According to HSE06@PBE, orthorhombic antimony sulfide iodide [Pnma] has a calculated band gap of 2.2 eV. Experiment gives it a band gap of 1.89 eV (paraelectric orthorhombic Pnma, single crystal, 300 K, optical absorption spectroscopy). At the B3LYP level, tetragonal ordered Ba0.5Sr0.5TiO3 [P4/mmm] (1:1 superlattice) shows a calculated band gap of 3.5 eV. As measured, Ba0.5Sr0.5TiO3 (alloy, Pm-3m) has an optical gap of 3.2 eV (film, spin-coated at 8000 rpm on Si(100), annealed 850 C, reflectance Tauc plot). According to HSE06 hybrid DFT, monoclinic tantalum diphosphide [C2/m] (remark: doubtful: the step to a band edge, which was taken from another method's bands, may not hold here) has a calculated band gap of 0.0 eV. At the r2SCAN meta-GGA level, rhombohedral In2B2N2SbAs [R3m] (1:1 superlattice) shows a calculated band gap of 0.0 eV. According to rev-vdW-DF2, TiNbTa2Si8 [C222] (1 + 1 superlattice) has a calculated band gap of 0.0 eV. At the DFT (PBE) level, monoclinic ordered In0.25Ga0.25Al0.5N [Pm] (1:1 superlattice) shows a calculated band gap of 1.9 eV.